DFT results

Sc$_{4}$AuAg$_{3}$ intermetallic (P4/mmm) by PBEsol → stiffness matrix element C33 129.6 GPa, stiffness matrix element C44 50.44 GPa, ν (Hill average) 0.330, polycrystalline longitudinal elastic wave velocity v$_{l}$ 4.425 km/s, v$_{t}$ (polycrystal) 2.230 km/s, θ$_{D}$^el 277.9 K
calcium lanthanum gallium nitride Ca$_{2}$LaGaN (P4/mmm) by PBEsol → stiffness matrix element C33 125.3 GPa, stiffness matrix element C44 43.93 GPa, polarization-averaged intraband plasma energy 2.951 eV, Drude ħω_p (ab-plane component) 3.141 eV, ω$_{p}$ ∥ c 2.528 eV, direction-averaged resistivity scaling figure of merit (ρ$_{0λ}$) 18.28 10⁻¹⁶ Ω m²
ScHf$_{4}$ intermetallic (I4/m) by PBEsol → stiffness matrix element C33 131.2 GPa, stiffness matrix element C44 58.24 GPa, Γ-point frequency of the computational cell's topmost phonon branch 200.8 1/cm, ν (Hill average) 0.303, polycrystalline longitudinal elastic wave velocity v$_{l}$ 3.633 km/s, v$_{t}$ (polycrystal) 1.931 km/s
Y$_{3}$Ag$_{2}$Ga intermetallic (P4/mmm) by HSE06 → stiffness matrix element C33 107.8 GPa, stiffness matrix element C44 43.27 GPa, ν (Hill average) 0.273, polycrystalline longitudinal elastic wave velocity v$_{l}$ 4.233 km/s, v$_{t}$ (polycrystal) 2.365 km/s, θ$_{D}$^el 272.7 K
Rb2PdF6 (P-3m1) by HSE06 → stiffness matrix element C33 28.87 GPa, stiffness matrix element C44 6.36 GPa, ν (Hill average) 0.307, polycrystalline longitudinal elastic wave velocity v$_{l}$ 2.820 km/s, v$_{t}$ (polycrystal) 1.487 km/s, θ$_{D}$^el 192.7 K
Pt$_{4}$Cu intermetallic (I4/m) by HSE06 → stiffness matrix element C33 303.6 GPa, stiffness matrix element C44 103.7 GPa, ν (Hill average) 0.375, polycrystalline longitudinal elastic wave velocity v$_{l}$ 4.140 km/s, v$_{t}$ (polycrystal) 1.853 km/s, θ$_{D}$^el 254.8 K
MgCd$_{4}$Se$_{2}$Te$_{3}$ (R3m) by PBEsol → stiffness matrix element C33 70.69 GPa, stiffness matrix element C44 12.12 GPa, ν (Hill average) 0.355, polycrystalline longitudinal elastic wave velocity v$_{l}$ 3.408 km/s, v$_{t}$ (polycrystal) 1.618 km/s, θ$_{D}$^el 171.7 K
scandium vanadium phosphide Sc$_{3}$VP$_{4}$ (P3m1) by PBEsol → stiffness matrix element C33 217.5 GPa, stiffness matrix element C44 101.6 GPa, ν (Hill average) 0.243, polycrystalline longitudinal elastic wave velocity v$_{l}$ 7.523 km/s, v$_{t}$ (polycrystal) 4.385 km/s, θ$_{D}$^el 564.1 K
Ba2RuZnN (P4/mmm) by r2SCAN → stiffness matrix element C33 270.1 GPa, stiffness matrix element C44 20.47 GPa, ν (Hill average) 0.286, polycrystalline longitudinal elastic wave velocity v$_{l}$ 4.069 km/s, v$_{t}$ (polycrystal) 2.228 km/s, θ$_{D}$^el 252.2 K
VAl5 (P6322) by r2SCAN → stiffness matrix element C33 234.0 GPa, stiffness matrix element C44 86.49 GPa, ν (Hill average) 0.233, polycrystalline longitudinal elastic wave velocity v$_{l}$ 7.993 km/s, v$_{t}$ (polycrystal) 4.716 km/s, θ$_{D}$^el 631.8 K
zirconium silicide Zr$_{2}$Si (I4/mcm) by PBEsol → stiffness matrix element C33 252.9 GPa, stiffness matrix element C44 115.9 GPa, ν (Hill average) 0.218, polycrystalline longitudinal elastic wave velocity v$_{l}$ 6.476 km/s, v$_{t}$ (polycrystal) 3.890 km/s, θ$_{D}$^el 481.1 K
SrAu$_{2}$GaSn intermetallic (I-4m2) by PBEsol → stiffness matrix element C33 102.7 GPa, stiffness matrix element C44 25.72 GPa, polarization-averaged intraband plasma energy 5.799 eV, Drude ħω_p (ab-plane component) 6.272 eV, ω$_{p}$ ∥ c 4.711 eV, direction-averaged resistivity scaling figure of merit (ρ$_{0λ}$) 12.58 10⁻¹⁶ Ω m²
GaPO$_{4}$ (I-4) by PBEsol → stiffness matrix element C33 54.39 GPa, stiffness matrix element C44 17.83 GPa, ν (Hill average) 0.190, polycrystalline longitudinal elastic wave velocity v$_{l}$ 3.998 km/s, v$_{t}$ (polycrystal) 2.473 km/s, θ$_{D}$^el 328.7 K
Hf$_{4}$Zr$_{4}$SiGe$_{3}$ (I4mm) by PBEsol → stiffness matrix element C33 283.8 GPa, stiffness matrix element C44 71.18 GPa, ν (Hill average) 0.304, polycrystalline longitudinal elastic wave velocity v$_{l}$ 4.659 km/s, v$_{t}$ (polycrystal) 2.471 km/s, θ$_{D}$^el 306.9 K
K2GeCl6 (I4/m) by PBEsol → stiffness matrix element C33 18.07 GPa, stiffness matrix element C44 5.13 GPa, ν (Hill average) 0.331, polycrystalline longitudinal elastic wave velocity v$_{l}$ 2.845 km/s, v$_{t}$ (polycrystal) 1.431 km/s, θ$_{D}$^el 162.0 K
HgMgGe$_{2}$P$_{4}$ (I-4) by PBEsol → stiffness matrix element C33 93.77 GPa, stiffness matrix element C44 45.48 GPa, Γ-point frequency of the computational cell's topmost phonon branch 380.8 1/cm, ν (Hill average) 0.295, polycrystalline longitudinal elastic wave velocity v$_{l}$ 5.013 km/s, v$_{t}$ (polycrystal) 2.701 km/s
NbV5 (P-3m1) by PBEsol → stiffness matrix element C33 225.6 GPa, stiffness matrix element C44 57.67 GPa, polarization-averaged intraband plasma energy 5.948 eV, ω$_{p}$ ∥ c 6.218 eV, direction-averaged resistivity scaling figure of merit (ρ$_{0λ}$) 5.303 10⁻¹⁶ Ω m², ρ$_{0λ}$ within the basal plane 5.359 10⁻¹⁶ Ω m²
CuAu-type InCuTe$_{2}$ by r2SCAN → stiffness matrix element C33 68.53 GPa, stiffness matrix element C44 29.42 GPa, ν (Hill average) 0.309, polycrystalline longitudinal elastic wave velocity v$_{l}$ 3.629 km/s, v$_{t}$ (polycrystal) 1.907 km/s, θ$_{D}$^el 203.6 K [measured: InCuTe2 (I-42d): longitudinal speed of sound 3.52 km/s (at room temperature, by ultrasonic pulse-echo, on a polycrystal), transverse speed of sound 1.853 km/s (polycrystal, 295 K, ultrasonic pulse-echo); InCuTe2 (chalcopyrite, I-42d): Debye temperature 195 K (calorimetric, 0 K value, low-temperature specific heat); InCuTe2 (I-42d): Poisson's ratio 0.313]
niobium palladium silicide NbPdSi (P-62m) by PBEsol → stiffness matrix element C33 293.9 GPa, stiffness matrix element C44 130.1 GPa, ν (Hill average) 0.289, polycrystalline longitudinal elastic wave velocity v$_{l}$ 6.438 km/s, v$_{t}$ (polycrystal) 3.509 km/s, θ$_{D}$^el 473.9 K
MoNi2Al3 (P4/mmm) by PBEsol → stiffness matrix element C33 215.8 GPa, stiffness matrix element C44 121.6 GPa, polarization-averaged intraband plasma energy 4.553 eV, Drude ħω_p (ab-plane component) 4.528 eV, ω$_{p}$ ∥ c 4.602 eV, direction-averaged resistivity scaling figure of merit (ρ$_{0λ}$) 13.11 10⁻¹⁶ Ω m²
lithium magnesium zinc nitride Li$_{2}$MgZnN$_{2}$ (R3m) by BEEF-vdW → stiffness matrix element C33 187.8 GPa, stiffness matrix element C44 97.19 GPa, ν (Hill average) 0.194, polycrystalline longitudinal elastic wave velocity v$_{l}$ 7.681 km/s, v$_{t}$ (polycrystal) 4.731 km/s, θ$_{D}$^el 715.1 K
SrMgZn intermetallic (P4/nmm) by PBEsol → stiffness matrix element C33 41.15 GPa, stiffness matrix element C44 20.75 GPa, polarization-averaged intraband plasma energy 4.686 eV, Drude ħω_p (ab-plane component) 5.437 eV, ω$_{p}$ ∥ c 2.599 eV, direction-averaged resistivity scaling figure of merit (ρ$_{0λ}$) 14.03 10⁻¹⁶ Ω m²
SrAgZn (P4/nmm) by PBEsol → stiffness matrix element C33 50.65 GPa, stiffness matrix element C44 21.35 GPa, polarization-averaged intraband plasma energy 4.713 eV, Drude ħω_p (ab-plane component) 5.379 eV, ω$_{p}$ ∥ c 2.960 eV, direction-averaged resistivity scaling figure of merit (ρ$_{0λ}$) 15.32 10⁻¹⁶ Ω m²
strontium copper silicide Sr$_{2}$CuSi (R3m) by PBEsol → stiffness matrix element C33 40.59 GPa, stiffness matrix element C44 4.09 GPa, polarization-averaged intraband plasma energy 2.883 eV, Drude ħω_p (ab-plane component) 3.492 eV, ω$_{p}$ ∥ c 0.744 eV, direction-averaged resistivity scaling figure of merit (ρ$_{0λ}$) 22.98 10⁻¹⁶ Ω m²
Al$_{3}$In$_{3}$P$_{2}$Sb$_{4}$ (P3m1) by HSE06 → stiffness matrix element C33 120.4 GPa, stiffness matrix element C44 25.08 GPa, ν (Hill average) 0.273, Vickers hardness predicted by an empirical model 4.571 GPa, polycrystalline longitudinal elastic wave velocity v$_{l}$ 4.563 km/s, v$_{t}$ (polycrystal) 2.549 km/s
Ta$_{8}$Pd intermetallic (I4/mmm) by r2SCAN → stiffness matrix element C33 291.7 GPa, stiffness matrix element C44 81.09 GPa, ν (Hill average) 0.335, polycrystalline longitudinal elastic wave velocity v$_{l}$ 4.366 km/s, v$_{t}$ (polycrystal) 2.177 km/s, θ$_{D}$^el 279.4 K
lithium strontium arsenide LiSrAs (P4/nmm) by GAM → stiffness matrix element C33 46.44 GPa, stiffness matrix element C44 27.45 GPa, ν (Hill average) 0.198, polycrystalline longitudinal elastic wave velocity v$_{l}$ 4.204 km/s, v$_{t}$ (polycrystal) 2.580 km/s, θ$_{D}$^el 290.4 K
titanium copper nitride Ti$_{3}$CuN$_{2}$ (P6$_{3}$/mmc) by PBEsol → stiffness matrix element C33 282.4 GPa, stiffness matrix element C44 60.28 GPa, ν (Hill average) 0.311, polycrystalline longitudinal elastic wave velocity v$_{l}$ 7.273 km/s, v$_{t}$ (polycrystal) 3.810 km/s, θ$_{D}$^el 566.4 K
Nb$_{2}$MoRu$_{4}$Cu intermetallic (P4/mmm) by PBEsol → stiffness matrix element C33 306.7 GPa, stiffness matrix element C44 124.5 GPa, ν (Hill average) 0.382, polycrystalline longitudinal elastic wave velocity v$_{l}$ 5.726 km/s, v$_{t}$ (polycrystal) 2.503 km/s, θ$_{D}$^el 345.5 K
gallium titanium oxide GaTiO (P4/nmm) by rVV10 → stiffness matrix element C33 534.7 GPa, stiffness matrix element C44 41.70 GPa, ν (Hill average) 0.308
Mg6AgGa (I4/mmm) by PBEsol → stiffness matrix element C33 57.81 GPa, stiffness matrix element C44 24.77 GPa, ν (Hill average) 0.302, polycrystalline longitudinal elastic wave velocity v$_{l}$ 4.692 km/s, v$_{t}$ (polycrystal) 2.498 km/s, θ$_{D}$^el 304.3 K
sodium barium lanthanum iodide NaBaLaI$_{6}$ (P3) by PBEsol → stiffness matrix element C33 32.52 GPa, stiffness matrix element C44 17.24 GPa, ν (Hill average) 0.307, polycrystalline longitudinal elastic wave velocity v$_{l}$ 2.745 km/s, v$_{t}$ (polycrystal) 1.449 km/s, θ$_{D}$^el 145.1 K